First-principles data

Q: What does GGA-PBEsol give for Mg4AgAl3 (space group P4/mmm)?
A: The bulk modulus is 60 GPa.

Experiment gives HfO2 (monoclinic, P21/c) a smallest direct gap of 5.61 eV (powder, 300 K, diffuse reflectance).
Task: estimate the WC result for HfO2 (space group Pa-3).
Answer: computed smallest direct gap 4.393 eV

Task: estimate the DFT-LDA result for Co4WNb (space group F-43m) (remark: doubtful: it includes the strain energy of another functional's geometry).
Answer: energy of formation -0.08 eV/atom

Task: estimate the r²SCAN result for CrN (space group P6_3/mmc).
Answer: density of states within about 0.2 eV of the Fermi level 0.675 states/eV per atom

Q: What does MACE-MPA-0 (machine-learned potential) give for Zr3SnBa2O9 (space group P4/mmm)?
A: The shear modulus (Hill average) is 55.42 GPa, the Young's modulus (Hill average) is 148.7 GPa, the elastic constant C11 is 285.5 GPa, the elastic constant C12 is 95.57 GPa, the elastic constant C13 is 87.84 GPa and the elastic constant C33 is 291.0 GPa.

Q: What does rMGGAC give for Al3BP4 (space group R3m)?
A: The hole mass (harmonic mean over directions) is 0.389 m_e.

Q: What does DFT-LDA give for Ni2MgB2 (space group I4/mmm)?
A: The volume is 9.5 Å³/atom.

Q: What does r²SCAN give for Al2Au2Sn (space group P3m1)?
A: The computed band gap is 0.00 eV.

Q: What does G0W0+BSE give for scheelite-type ReRbO4?
A: The binding energy of the lowest direct exciton is 3.189 eV, the energy of the lowest bright exciton is 4.418 eV and the refractive index at 589 nm with excitons is 1.663.

Task: estimate the rVV10 result for SiH2Br2 (space group C2/c) (at 6 GPa).
Answer: hole mass (harmonic mean over directions) 1.135 m_e

Q: What does vdW-DF2 give for GeAs2Te4 (space group R3m) (R3m order with 30% unlike pairs) (remark: doubtful: it includes the strain energy of another functional's geometry)?
A: The energy relative to the R-3m order with 40% unlike pairs is -6.874 meV/atom.

Q: What does HSEsol give for CH7P7O4 (space group Pc) (at 3 GPa)?
A: The computed smallest direct gap is 1.966 eV.

Task: estimate the PBEsol+D3(BJ) result for B2 NpSe.
Answer: net moment 2.28 μB/atom

Task: estimate the MACE-MPA-0 (machine-learned potential) result for Ag2PdAu9 (space group C2/m).
Answer: volume 17.8 Å³/atom

Q: What does r²SCAN give for SnPt2U2 (space group P4/mbm)?
A: The density of states within about 0.2 eV of the Fermi level is 1.039 states/eV per atom, the spin polarisation near the Fermi level is 45.84 % and the largest spin moment on one atom is 2.151 μB.

Q: What does GGA-PBEsol give for ZnBeSeTe (space group Pmm2)?
A: The static permittivity is 9.9.

Q: What does rev-vdW-DF2 give for HgI (space group I4/mmm) (-3% biaxial strain in the (001) plane)?
A: The computed smallest direct gap is 1.495 eV.

Q: What does AM05 give for Mn2NiCo (space group P-6m2) (on the lattice of CoNiPt2)?
A: The computed band gap is 0.00 eV.

Task: estimate the LMBJ result for PbZnP2 (space group Aem2) (remark: doubtful: the gap is so narrow that the bands may be inverted).
Answer: mean electron mass 0.04 m_e

Task: estimate the r2SCAN+D3(BJ) result for CH3GeNO (space group Pnma).
Answer: volume 12.5 Å³/atom

Task: estimate the SevenNet-0 (machine-learned potential) result for U2NBiS2 (space group P-4m2).
Answer: lowest optical phonon at the zone centre (negative if imaginary) -238.4 cm⁻¹

Experimentally, TaS2 (P63/mmc) has a formation enthalpy of -354 kJ/mol (powder, Kubaschewski's thermochemical tables).
Task: estimate the DFT-LDA result for TaS2 (space group P-6m2) (remark: doubtful: it includes the strain energy of another functional's geometry).
Answer: energy of formation -1.23 eV/atom

Q: What does GGA-PBEsol give for Al4CuNb5 (space group P4/mmm) (+1.6% biaxial strain in the (110) plane)?
A: The volume is 16.1 Å³/atom.

Q: What does HISS give for RbCl2 (space group I4/mmm) (+1.5% biaxial strain in the (110) plane)?
A: The computed smallest direct gap is 5.239 eV, the energy relative to the unstrained cell is 1.094 meV/atom and the mean in-plane stress, positive in tension is 0.294 GPa.

Q: What does MACE-MPA-0 (machine-learned potential) give for MnCa2S3 (space group P-3m1) (on the lattice of Ca2MgS3)?
A: The shear modulus (Hill average) is 35.61 GPa, the Young's modulus (Hill average) is 90.21 GPa, the elastic constant C11 is 110.1 GPa, the elastic constant C12 is 43.27 GPa, the elastic constant C13 is 40.08 GPa and the elastic constant C33 is 113.1 GPa.

Task: estimate the HSE result for SnCa2O4 (space group I4/mmm).
Answer: mean electron mass 0.36 m_e

Q: What does GGA-PBEsol give for TiKRbCl6 (space group I-4)?
A: The elastic constant C33 is 19.90 GPa, the elastic constant C44 is 8.95 GPa, the Poisson's ratio (Hill average) is 0.281, the longitudinal speed of sound in a polycrystal is 2.944 km/s, the transverse speed of sound in a polycrystal is 1.625 km/s and the elastic Debye temperature is 181.2 K.

Experimentally, NbPSe (Immm) has a volume of 17.15 Å³/atom (diffraction).
Task: estimate the r²SCAN result for NbPSe (space group P4/nmm).
Answer: volume 18.8 Å³/atom

Task: estimate the HSE06@PBE result for TlBa2PCl2 (space group P-6m2).
Answer: computed band gap 1.28 eV

Experiment gives AlY4SiNO8 (P21/c) a band gap of 4.56 eV (powder, 295 K, diffuse reflectance).
Q: What does r2SCANh give for AlY4SiNO8 (space group P2_1/c)?
A: The computed band gap is 5.13 eV.

Task: estimate the GGA-PBEsol result for As2Sb2Se3Te3 (space group Pm).
Answer: volume 26.2 Å³/atom

Task: estimate the HSE result for MgCaRb2Sb2 (space group P-4m2) (-0.5% uniaxial strain along [001]).
Answer: computed smallest direct gap 1.825 eV, energy relative to the unstrained cell 0.083 meV/atom and uniaxial stress, positive in tension -0.125 GPa